Calculated properties

Compound, Space group, Case, Theory, Remark, Result, experimental value
orthorhombic PbO, -, "Hf-on-Pb substitution, 1 out of 16", DFT (LDA), -, calculated width of the largest electronic gap close to EF 1.374 eV; calculated E_gap (HOMO-LUMO) 0.325 eV, undoped PbO (Pbcm): band gap = 2.7 eV (at an unstated temperature)
VTe4, P4/nbm, -, rVV10, -, mean atomic volume 29.1 A^3/atom, -
alpha-quartz GeO₂, P3₁21, "Mo-on-Ge substitution, 1 out of 9", DFT (r2SCAN), -, lattice constant a 4.966 Å; lattice constant c 5.743 Å; average distance from the dopant site to its 4 nearest neighbors 1.903 Å; change in average atomic volume 2.583 %, -
cubic MnAl, Pm-3m, -, PBEsol+SOC, doubtful: the result may owe much to the strain of another method's geometry, highest spin moment of any atom 2.055 μ_B, "MnAl (τ, P4/mmm): ordered moment = 1.94 μB (for Mn)"